Ti2N2O (space group Cc, No. 9) by PBEsol → volume 10.3 Å³ per atom
ordered CdS0.5Se0.5 (space group P3m1, No. 156) by PBE+D3 → volume 26.9 Å³ per atom
tin monoxide (SnO) (space group C2/m, No. 12) by PET-OMat-S (machine-learned potential) → volume 18.7 Å³ per atom; vs experiment: SnO (P4/nmm): volume = 17.46 Å³/atom (diffraction)
Al5PAs4 (space group R3m), -1% biaxial strain in the (0001) plane by PET-OMat-S (machine-learned potential) → volume 22.6 Å³ per atom
ordered In0.5Ga0.25Al0.25As (space group P-4m2, No. 115) by PBEsol → volume 25.4 Å³ per atom
ordered Ta0.25Nb0.75Bi (space group Pmm2, No. 25) by PBE → volume 23.3 Å³ per atom
TiTaNbRu3 (space group Pmm2), -0.75% biaxial strain in the (001) plane by PBEsol → volume 15.0 Å³ per atom
HfGeTi2O8 (space group Pmm2, No. 25), (001)-plane biaxial strain: -3% by r2SCAN+rVV10 → volume 10.8 Å³ per atom
AlZr2N MAX phase, (0001)-plane biaxial strain: +2% by PBE → volume 16.9 Å³ per atom
rutile tungsten dioxide (space group P42/mnm, No. 136) by PBE → volume 11.2 Å³ per atom; vs experiment: WO2 (P21/c): volume = 11.09 Å³/atom (diffraction)
ScMgSe2I (space group I-4m2, No. 119), pressure: 1.5 GPa by PET-OMAD-S+D3(BJ) (machine-learned potential) → volume 26.8 Å³ per atom
Nb2LaKO6 (space group P4/mmm, No. 123) by PBE → volume 13.3 Å³ per atom
RuCr3CN3 (space group P3m1, No. 156) by PBEsol → volume 8.4 Å³ per atom
Ge3Si3N8 (space group C2), +1% uniaxial strain along [100] by PBE → volume 10.7 Å³ per atom
wurtzite gallium arsenide by PBEsol+D3 → volume 22.6 Å³ per atom; vs experiment: GaAs (F-43m): volume = 22.59 Å³/atom (diffraction)
InCu (space group R-3m, No. 166) by PBE → volume 18.6 Å³ per atom
Sc2BeP2S (space group P-6m2, No. 187) by PBE → volume 21.4 Å³ per atom
Sr2SbF (space group P4/mmm, No. 123) by PBE → volume 30.1 Å³ per atom
CdPbTe2 (space group P-4m2, No. 115) by PBEsol → volume 40.1 Å³ per atom
Sn2Pt2S7Se (space group Cm), -2% uniaxial strain along [010] by PBE → volume 23.1 Å³ per atom
ordered Mg0.25Cd0.5Zn0.25S (space group P3m1, No. 156), uniaxial strain ∥ [11-20]: +0.8% by PBEsol → volume 22.9 Å³ per atom
ordered Sn0.75Ge0.25 (space group P-4m2, No. 115), (001)-plane biaxial strain: -2.4% by PET-OMAD-S (machine-learned potential) → volume 30.9 Å³ per atom
AlFe2W (space group I4/mmm, No. 139) by optB86b-vdW → volume 12.4 Å³ per atom
Co2CuPtAl4 (space group P1), +1.6% uniaxial strain along [001] by PBEsol → volume 12.9 Å³ per atom
Fe3MnLa4Si4 (space group P-4m2, No. 115) by PBE (remark: doubtful) → volume 20.5 Å³ per atom
ordered Si0.5Ge0.5 (space group R-3m, No. 166), (11-20)-plane biaxial strain: -1% by LDA → volume 20.3 Å³ per atom
InAgPt6 (space group P4/mmm, No. 123), (110)-plane biaxial strain: -1% by r2SCAN → volume 15.9 Å³ per atom
AlGa2BP4 (space group Pmm2, No. 25) by rVV10 → volume 22.6 Å³ per atom
Cu2PtMn3Sb3 (space group P3m1, No. 156) by PBEsol → volume 18.4 Å³ per atom
In2GaPAs2 (space group P3m1, No. 156) by PET-OMAD-S (machine-learned potential) → volume 25.4 Å³ per atom
Ti2AlLiO6 (space group P4/mmm, No. 123) by SevenNet-0 (machine-learned potential) → volume 11.2 Å³ per atom
Cd3Zn2S3Se2 (space group Cm) by PET-MAD-S 1.6 (machine-learned potential) → volume 24.1 Å³ per atom